r2SCAN+rVV10 predicts that Ra₂MnO₄ (Fmm2, no. 42) has a volume per atom of 15.6 Å³ per atom.
r²SCAN predicts that brunogeierite (Fe₂GeO₄) has an E_f of -1.55 eV atom⁻¹.
r²SCAN predicts that Li₂CuO₂ (Immm, no. 71) has a spin-spiral energy gain over the lowest collinear state of 0.5 meV per magnetic atom, a pitch length of the magnetic spiral of 8 angstrom, a canting angle from collinear alignment of the spin spiral's closest spins that rotate relative to each other of 48 ° and a spin-spiral rotation angle per unit length of 453 ° per nm.
r²SCAN predicts that Cs2TlAgCl6 (Fm-3m) has a calculated band gap Eg of 0.06 eV. When it is measured, the band gap is 2.0 eV.
r2SCAN+U gives MnWO₄ (I4₁md, no. 109) a ρ of 7.17 g/cc. Experiment gives MnWO4 (huebnerite, P2/c) a density of 7.228 g/cm³ (X-ray density).
r²SCAN gives LiFeP (P4/nmm, no. 129) (treated as non-magnetic) an E_f of -0.54 eV atom⁻¹.
GGA-PBE predicts that antifluorite Be₂B has a compression modulus of 147 GPa. When it is measured, the bulk modulus is 152 GPa (ceramic, contains BeO and BeB2 impurities, some porosity).
r2SCAN+rVV10 predicts that BaSiF₆ (R3̄m, no. 166) has a modulus of rigidity (G) of 31 GPa and an elastic modulus (E) of 81 GPa.
DD-RSH-CAM with spin-orbit coupling predicts that defect chalcopyrite CdGa₂S₄ (I4̄, no. 82) has a calculated band gap Eg of 3.89 eV. As measured, it has a band gap of 3.44 eV (single crystal, photoelectric measurements).
GGA-PBE predicts that Hf₂GeO₆ (P1̄, no. 2) has a ρ of 8.54 g/cc, a formation energy ΔEcp relative to the most competing phases of 30 meV/atom and a cohesive energy of the solid of 6.74 eV atom⁻¹.
GGA-PBE predicts that AgCd₂GaS₄ (Pmn2₁, no. 31) has a magnetic moment of 0.00 μB per atom.
r2SCAN+rVV10 gives La₄Cu₃Sb₅As₃ (Pmm2, no. 25) a magnetic moment of 0.00 μB per atom.